First-principles data

According to r2SCAN meta-GGA, a (011) slab of orthorhombic Ta4Nb8O28BrF3 (Cmmm) (remark: perhaps lowered by a distortion) has an E_surf of 0.76 J/m^2.
According to r²SCAN (on a learned potential's structures, which DFT didn't relax again where its forces were small, with any size correction from that potential's own relaxations), rhombohedral Ba3V2O8 (R-3m) has an Em (H_i, lowest-barrier path) of 0.363 eV.
According to r²SCAN+rVV10, a (20-3) slab of monoclinic Y3Pd4Al7 (C2/m) has a work function Φ of 3.77 eV.
At the r2SCAN meta-GGA level, the neutral N vacancy in orthorhombic Ti2ZnN (Cmcm) (μ_N at the N-rich limit) shows a ΔEf of 4.46 eV.
At the r²SCAN+rVV10 level, a (100) slab of monoclinic TiSeI (P2_1/m) shows a work function Φ of 4.72 eV.
According to HSE06 hybrid DFT, Hg3CdSe4 (I-42m) has a calculated Eg^dir of 0.23 eV and a calculated band gap including spin-orbit coupling of 0.11 eV.
At the r2SCAN meta-GGA level, tetragonal Ca3Ta2O8 (I4_1/a) shows a bulk elastic modulus of 130 GPa.
At the r2SCAN meta-GGA level, a (011) slab of orthorhombic Lu2MnCo2 (Immm) shows a work function Φ of 3.27 eV.
According to r2SCAN meta-GGA, Ca3Ru2O7 (Cmc21) (remark: the magnetic order is undecided) has a max. atomic moment of 1.13 μ_B, a Js of 0.32 T, a Fermi-level spin polarization magnitude of 100 % and a min(E_non-FM) − EFM of 0.0 meV per magnetic atom. Experiment gives it an ordered moment of 1.95 μB (orthorhombic bilayer Ruddlesden-Popper, single crystal, for Ru, vibrating sample magnetometry).
According to r2SCAN meta-GGA, orthorhombic Sc5Ga2O2 (Imma) has a calculated bandgap energy of 0.00 eV.
According to r²SCAN+rVV10, monoclinic MnPdTe4 (C2/m) has a volume per atom of 25.5 Å³/atom.
According to an independent-particle absorption spectrum (r²SCAN, shifted to HSE06's gap), HfW2O8 (C2/c) (gap: HSE06, wavelength: 589, thickness: 500) has a calculated offset of the absorption edge above Eg of 0.18 eV, an index of refraction at 589 nm of 2.12 and a birefringence Δn at 589 nm of 0.142.
According to r²SCANh, Bi8InIr7O32 (P1) has a density ρ of 9.89 g/cc and a decomposition energy ΔEd (compound minus competing phases) of 53 meV atom⁻¹.
According to r2SCAN meta-GGA, tetragonal Ba2InO3F (P4/nmm) has a calculated bandgap energy of 2.83 eV. As measured, Ba2InO3F (P4/nmm) has a band gap of 4.28 eV (powder, diffuse reflectance).
At the G0W0 with spin-orbit coupling level, tetragonal AgIn2AlAs2Te2 (P-4m2) shows a calculated bandgap energy of 0.75 eV.
At the a search for surface states (r²SCAN) level, calcite-type ScBO3 shows a calculated extent of unoccupied surface states into the band gap of 0.00 eV, a calculated in-gap extent of occupied surface states above the bulk VBM of 0.51 eV and a calculated energy range of the band gap covered by surface states of 0.51 eV.
According to r²SCAN+rVV10, rock-salt BaO (Fm-3m) has a density ρ of 6.06 g/cc, a decomposition energy ΔEd (compound minus competing phases) of -448 meV atom⁻¹ and a cohesive energy of 5.37 eV/atom. As measured, it has a density of 5.992 g/cm³ (rock salt, 298 K, X-ray density) and a cohesive energy of 235 kcal/mol (atomization energy per formula unit).
According to r2SCAN meta-GGA, a (112) slab of tetragonal Ni5SiB (P4/mmm) has a work function Φ of 4.94 eV.
According to r2SCAN meta-GGA, sulvanite Cu3NbSe4 (P-43m) has a volume per atom of 22.7 Å³/atom.
According to a learned potential, hexagonal Ba3SrNb2O9 (P6_3/m) (pair: Ba Sr) has a minimum ΔE_swap for one atom pair (MLIP energies and geometries, no DFT relaxation) of 0.78 eV and a machine-learned potential energy difference, lowest competing ordering minus the given structure, in cells relaxed by that potential and not by DFT (smallest cells, or any size if clearly below that structure) of 15 meV atom⁻¹.
According to r2SCAN meta-GGA, monoclinic LuSc3Mn4Si4 (Pm) has a volume per atom of 16.9 Å³/atom.
At the r²SCAN+rVV10 level, monoclinic Tl2Hg3S4 (C2/c) shows a formation energy from the elements of -0.31 eV/atom.
At the r2SCAN meta-GGA level, hexagonal LaCu2 (P6/mmm) shows an elastic shear modulus of 18 GPa and a Young's modulus of 49 GPa.
According to r²SCAN+U+rVV10, triclinic Mg3CoCr8F48 (P-1) has an elastic shear modulus of 20 GPa and a Young's modulus of 47 GPa.